First-principles data

1. YCs2BiSeS3 (Pm): r²SCAN+rVV10 cell volume per atom 30.2 Å^3/atom
2. InTe (C2/m): r²SCAN+rVV10 cell volume per atom 35.9 Å^3/atom; vs observed: InTe (Fm-3m): volume 29.22 Å³/atom (diffraction)
3. elpasolite Cs2NaYBr6 (Fm-3m): PET-OMat-S (machine-learned potential) cell volume per atom 38.0 Å^3/atom; vs observed: volume 36.12 Å³/atom (diffraction)
4. KAgSbCl6 (C2): PET-MAD-S 1.6 (machine-learned potential) cell volume per atom 30.4 Å^3/atom
5. Mg3W2N6 (I4/mmm): PBEsol cell volume per atom 12.0 Å^3/atom
6. Ba6AlGaO10 (I-42m): MACE-MPA-0 (machine-learned potential) cell volume per atom 17.9 Å^3/atom
7. TiIn4N5 (I-4m2): vdW-DF cell volume per atom 16.3 Å^3/atom
8. Sr3TiSn2O9 (P-3m1): r²SCAN+D3(BJ)-ATM cell volume per atom 12.8 Å^3/atom
9. Nb2Se (P4/nmm): rVV10 cell volume per atom 19.8 Å^3/atom; vs observed: Nb2Se (C2/m): volume 18.51 Å³/atom (diffraction)
10. LiSr2CuO4 (P4/mmm): HSE06 cell volume per atom 13.1 Å^3/atom
11. Fe2Pt3 (I4/mmm): MACE-MPA-0 (machine-learned potential) cell volume per atom 14.4 Å^3/atom
12. TiGeO4 (Cmmm), -1.5% axial strain in the [001] direction: PET-MAD-S 1.6 (machine-learned potential) cell volume per atom 9.8 Å^3/atom
13. CuSi2P3 (Imm2), at 3 GPa: r²SCAN cell volume per atom 17.3 Å^3/atom
14. AlSb (P63/mmc), +2% biaxial strain in the (0001) plane: rMS-RPBEl cell volume per atom 23.8 Å^3/atom; vs observed: unstrained AlSb (F-43m): volume 28.86 Å³/atom (diffraction)
15. PdZn5 (P-62m): HSE03 cell volume per atom 14.5 Å^3/atom
16. V5Al (Cmmm), at 15 GPa: HISS cell volume per atom 12.4 Å^3/atom
17. RbNbCl6 (R-3), at 8 GPa: GAM cell volume per atom 22.4 Å^3/atom
18. YNiHgGe2 (I-4m2), +2.25% biaxial strain in the (001) plane: LDA cell volume per atom 18.0 Å^3/atom
19. BaNiZn (P-6m2): PBEsol cell volume per atom 23.6 Å^3/atom
20. Ba3Y (Fm-3m): AM05 cell volume per atom 49.0 Å^3/atom
21. Y3PtNi2 (P4/mmm): r²SCAN+rVV10 cell volume per atom 19.6 Å^3/atom
22. Ge2Si (P3m1): PET-MAD-S 1.6 (machine-learned potential) cell volume per atom 21.9 Å^3/atom
23. NaLiIn2Te4 (I-4): PET-OMat-S (machine-learned potential) cell volume per atom 37.1 Å^3/atom
24. Hg4CdSeTe4 (R3m): r²SCAN cell volume per atom 34.3 Å^3/atom